First-principles data

- ZnO (space group F-43m), +3% uniaxial strain along [001]: PET-OMat-S (machine-learned potential) mean lattice thermal conductivity at 300 K 51.61 W/(m K), lattice thermal conductivity across the c axis at 300 K 49.18 W/(m K), lattice thermal conductivity along the c axis at 300 K 56.47 W/(m K), mean lattice thermal conductivity at 300 K with a single isotope of each element 56.56 W/(m K) [experiment: unstrained ZnO (P63mc): thermal conductivity 55 W/(m K) (along c, 295 K, time-domain thermoreflectance); unstrained ZnO (hexagonal, P63mc): thermal conductivity 54 W/(m K) (300 K, mean over crystal axes); unstrained ZnO (wurtzite, P63mc): thermal conductivity 60 W/(m K) (in the basal plane)]
- SrAu2O4 (space group I41/a): PET-OMat-S (machine-learned potential) mean lattice thermal conductivity at 300 K 10.73 W/(m K), lattice thermal conductivity across the c axis at 300 K 10.09 W/(m K), lattice thermal conductivity along the c axis at 300 K 12.01 W/(m K), mean lattice thermal conductivity at 300 K with a single isotope of each element 10.75 W/(m K)